HfPt3S8 (space group #12) | DD-r2SCANH | calculated width of the largest electronic gap close to EF: 1.401 eV | calculated E_LUMO − E_HOMO: 1.401 eV
pyrochlore lutetium digermanate (space group #227), Ga_Ge, 1 out of 8 | r2SCAN | calculated width of the largest electronic gap close to EF: 4.229 eV | calculated E_LUMO − E_HOMO: 0.000 eV
Li2TaNbO6 (space group R3), Zr substituting for Ta, 1 in 4 | HSE06 | calculated width of the largest electronic gap close to EF: 4.627 eV | calculated E_LUMO − E_HOMO: 0.000 eV | total spin moment per cell: 1 Bohr magnetons | maximum site-projected spin moment: 0.126 Bohr magnetons
orthorhombic molybdic anhydride | optPBE-vdW | calculated width of the largest electronic gap close to EF: 1.912 eV | calculated E_LUMO − E_HOMO: 1.912 eV [measured: band gap = 2.8 eV (powder, diffuse reflectance)]